{"compound": "olivine-type ErGeNaO4", "method": "DFT-HSE06", "electronic permittivity": 2.96, "refractive index": 1.72, "birefringence": 0.035, "reflectance below the gap": 0.070, "electronic polarisability [Å³ per formula unit]": 8.91}
{"compound": "Ba3MoO8Ti", "space_group": "R3m", "method": "DFT-r2SCAN", "remark": "has imaginary modes", "electronic permittivity": 3.65, "refractive index": 1.91, "birefringence": 0.025, "reflectance below the gap": 0.098, "electronic polarisability [Å³ per formula unit]": 24.5, "highest polar longitudinal frequency [cm-1]": 941}
{"compound": "Ba3Mn2O9Ru", "space_group": "R3m", "method": "r2SCAN+U and HSE06", "electronic permittivity": 5.56, "ionic permittivity": 19.4, "refractive index": 2.36, "birefringence": 0.309, "reflectance below the gap": 0.164, "electronic polarisability [Å³ per formula unit]": 28.9}
{"compound": "CoMg6MnO8", "space_group": "P4/mmm", "method": "r2SCAN+U and HSE06", "electronic permittivity": 3.46, "ionic permittivity": 7.82, "refractive index": 1.86, "birefringence": 0.013, "reflectance below the gap": 0.091, "electronic polarisability [Å³ per formula unit]": 16.5}
{"compound": "Gd4Zr3O12", "space_group": "P1", "method": "r2SCAN and HSE06", "electronic permittivity": 4.12, "ionic permittivity": 17.8, "refractive index": 2.03, "birefringence": 0.039, "reflectance below the gap": 0.115, "electronic polarisability [Å³ per formula unit]": 31.2}
{"compound": "MnO(OH)", "space_group": "Pnma", "method": "DFT-HSE06", "electronic permittivity": 4.28, "refractive index": 2.07, "birefringence": 0.405, "reflectance below the gap": 0.121, "electronic polarisability [Å³ per formula unit]": 4.41, "lab value": "MnO(OH) (manganite, P21/c): refractive index 2.25 (at 589 nm), size of the birefringence 0.29 (single crystal, at 589 nm)"}
{"compound": "O6Sr2TaTm", "space_group": "P21/c", "method": "DFT-HSE06", "electronic permittivity": 3.84, "refractive index": 1.96, "birefringence": 0.008, "reflectance below the gap": 0.105, "electronic polarisability [Å³ per formula unit]": 16.0}
{"compound": "CaO12S3Sn", "space_group": "R3c", "method": "DFT-r2SCAN", "electronic permittivity": 2.39, "ionic permittivity": 3.59, "refractive index": 1.55, "birefringence": 0.000, "reflectance below the gap": 0.046, "electronic polarisability [Å³ per formula unit]": 19.6}
{"compound": "CoVS3", "space_group": "P21/m", "method": "r2SCAN+rVV10 and HSE06", "electronic permittivity": 13.3, "ionic permittivity": 2.83, "refractive index": 3.65, "birefringence": 0.547, "reflectance below the gap": 0.325, "electronic polarisability [Å³ per formula unit]": 14.8}
{"compound": "Cd4Se3Te", "space_group": "P-43m", "method": "r2SCAN and r2SCAN+rVV10", "electronic permittivity": 6.86, "ionic permittivity": 3.32, "refractive index": 2.62, "birefringence": 0.000, "reflectance below the gap": 0.200, "electronic polarisability [Å³ per formula unit]": 37.7}
{"compound": "Ba2YOsO6", "space_group": "Fm-3m", "method": "r2SCAN and HSE06", "electronic permittivity": 4.74, "ionic permittivity": 17.4, "refractive index": 2.18, "birefringence": 0.000, "reflectance below the gap": 0.137, "electronic polarisability [Å³ per formula unit]": 19.4}
{"compound": "BiCa2NbO6", "space_group": "Cmc21", "method": "DFT-r2SCAN", "electronic permittivity": 3.80, "ionic permittivity": 8.49, "refractive index": 1.95, "birefringence": 0.146, "reflectance below the gap": 0.104, "electronic polarisability [Å³ per formula unit]": 17.7}
{"compound": "MnO16P4V3", "space_group": "Pm", "method": "PBEsol+U", "electronic permittivity": 5.73, "refractive index": 2.39, "birefringence": 0.323, "reflectance below the gap": 0.169, "electronic polarisability [Å³ per formula unit]": 40.7, "highest polar longitudinal frequency [cm-1]": 1218}
{"compound": "Ba3Zn3(TeO6)(PO4)2", "space_group": "P321", "method": "DFT-r2SCAN", "electronic permittivity": 3.14, "ionic permittivity": 8.77, "refractive index": 1.77, "birefringence": 0.018, "reflectance below the gap": 0.078, "electronic polarisability [Å³ per formula unit]": 32.8}
{"compound": "Ca2O8Sn2Ti", "space_group": "C2/m", "method": "DFT-HSE06", "electronic permittivity": 3.62, "refractive index": 1.90, "birefringence": 0.197, "reflectance below the gap": 0.097, "electronic polarisability [Å³ per formula unit]": 19.2}
{"compound": "CuMgO8S2", "space_group": "P21/c", "method": "r2SCAN and HSE06", "electronic permittivity": 2.68, "ionic permittivity": 3.54, "refractive index": 1.64, "birefringence": 0.079, "reflectance below the gap": 0.058, "electronic polarisability [Å³ per formula unit]": 11.9}
{"compound": "Br2O2Pb3", "space_group": "Pnma", "method": "r2SCAN and r2SCAN+rVV10", "electronic permittivity": 5.18, "ionic permittivity": 12.9, "refractive index": 2.28, "birefringence": 0.037, "reflectance below the gap": 0.152, "electronic polarisability [Å³ per formula unit]": 24.4}
{"compound": "MgO6Rh2Sn", "space_group": "R3", "method": "DFT-r2SCAN", "electronic permittivity": 7.75, "ionic permittivity": 4.01, "refractive index": 2.78, "birefringence": 0.089, "reflectance below the gap": 0.222, "electronic polarisability [Å³ per formula unit]": 18.0}
{"compound": "CoGa2InO6", "space_group": "C2/c", "method": "DFT-HSE06", "electronic permittivity": 4.42, "refractive index": 2.10, "birefringence": 0.243, "reflectance below the gap": 0.126, "electronic polarisability [Å³ per formula unit]": 14.7}
{"compound": "F2OTe", "space_group": "P21", "method": "DFT-r2SCAN", "electronic permittivity": 3.10, "ionic permittivity": 7.36, "refractive index": 1.76, "birefringence": 0.055, "reflectance below the gap": 0.076, "electronic polarisability [Å³ per formula unit]": 6.03}
{"compound": "Bi2CaFeO6", "space_group": "R3", "method": "r2SCAN+U and HSE06", "electronic permittivity": 6.52, "ionic permittivity": 25.8, "refractive index": 2.55, "birefringence": 0.185, "reflectance below the gap": 0.191, "electronic polarisability [Å³ per formula unit]": 21.6}
{"compound": "afwillite (Ca3Si2O6(OH)2·2H2O)", "method": "DFT-HSE06", "electronic permittivity": 2.61, "refractive index": 1.62, "birefringence": 0.016, "reflectance below the gap": 0.055, "electronic polarisability [Å³ per formula unit]": 17.8, "lab value": "refractive index 1.62 (afwillite, at 589 nm)"}
{"compound": "Ag2BS4Sb", "space_group": "Pmn21", "method": "DFT-HSE06", "electronic permittivity": 8.06, "refractive index": 2.84, "birefringence": 0.675, "reflectance below the gap": 0.229, "electronic polarisability [Å³ per formula unit]": 27.4}
{"compound": "Ca6N5Ni", "space_group": "P63/mcm", "method": "r2SCAN and HSE06", "electronic permittivity": 5.45, "ionic permittivity": 8.48, "refractive index": 2.34, "birefringence": 0.221, "reflectance below the gap": 0.160, "electronic polarisability [Å³ per formula unit]": 28.7}
{"compound": "ZnInPS", "space_group": "R3m", "method": "DFT-r2SCAN", "electronic permittivity": 7.30, "ionic permittivity": 3.80, "refractive index": 2.70, "birefringence": 0.056, "reflectance below the gap": 0.211, "electronic polarisability [Å³ per formula unit]": 14.8}
{"compound": "α-O2Te", "method": "DFT-HSE06", "electronic permittivity": 4.73, "refractive index": 2.17, "birefringence": 0.129, "reflectance below the gap": 0.137, "electronic polarisability [Å³ per formula unit]": 5.98, "lab value": "electronic permittivity 5.38 (alpha, tetragonal paratellurite, single crystal, along c, 300 K, FT-IR reflectance), refractive index 2.41 (paratellurite, single crystal), size of the birefringence 0.16 (paratellurite, single crystal, at 589 nm)"}
{"compound": "YbOCl", "space_group": "R-3m", "method": "DFT-HSE06", "electronic permittivity": 3.36, "refractive index": 1.83, "birefringence": 0.092, "reflectance below the gap": 0.087, "electronic polarisability [Å³ per formula unit]": 5.76}
{"compound": "double perovskite InO6Sr2Ta", "method": "DFT-r2SCAN", "electronic permittivity": 4.12, "ionic permittivity": 18.1, "refractive index": 2.03, "birefringence": 0.009, "reflectance below the gap": 0.115, "electronic polarisability [Å³ per formula unit]": 16.3}
{"compound": "K2CaZr(C2O4)4·8H2O", "space_group": "I-4", "method": "r2SCAN and r2SCAN+rVV10", "electronic permittivity": 2.40, "ionic permittivity": 2.74, "refractive index": 1.55, "birefringence": 0.001, "reflectance below the gap": 0.047, "electronic polarisability [Å³ per formula unit]": 42.0}
{"compound": "Y2CrSbO7", "space_group": "Imma", "method": "DFT-HSE06", "electronic permittivity": 4.08, "refractive index": 2.02, "birefringence": 0.046, "reflectance below the gap": 0.114, "electronic polarisability [Å³ per formula unit]": 16.0}
{"compound": "BCrO3", "space_group": "R-3c", "method": "DFT-HSE06", "electronic permittivity": 4.06, "refractive index": 2.02, "birefringence": 0.091, "reflectance below the gap": 0.113, "electronic polarisability [Å³ per formula unit]": 5.23}
{"compound": "BaPdF5", "space_group": "P-1", "method": "DFT-HSE06", "electronic permittivity": 2.94, "refractive index": 1.71, "birefringence": 0.227, "reflectance below the gap": 0.069, "electronic polarisability [Å³ per formula unit]": 9.73}